First-principles data

Formula  Symmetry  System  Method  Calculated Eg [eV]  lab value
Mo1 Pd4  I4/m  +2% biaxial strain in the (001) plane  r²SCAN  0.00  -
LaBiAl2O6  P4/mmm  -  evGW@r2SCAN  4.70  -
YSeH  P-6m2  -  evGW0@PBEsol  2.62  -
Hg2 Mo1 N4 W1  P-6m2  -  GGA-PBEsol  0.00  -
Co1 Ti1  Pm-3m  -2.4% uniaxial strain along [111]  LDA (VWN)  0.00  unstrained Co1 Ti1 (Pm-3m): band gap = 0 eV (a metal, no gap)
In1 S1 Sc2  R3m  -  N12  0.00  -
Ir1 Sn1 Zr1  P-62m  -  LDA  0.00  -
C6H2B2Cl2S4  P-1  at 2 GPa  GW (G₀W₀@PBEsol)  4.72  -
Cu5 Nb1 Ru1 W1  Pmm2  -  LDA  0.00  -
Ga2 Mg1 N4 Sn1  Pmm2  -3.6% uniaxial strain along [010]  GLLB-SC  1.78  -
Nb5 Se4  I4/m  on the lattice of Hf5Se4  HSE  0.00  unstrained Nb5 Se4 (I4/m): band gap = 0 eV (a metal, no gap)
Al3 In4 N2 Sb5  R3m  -  r²SCAN  0.00  -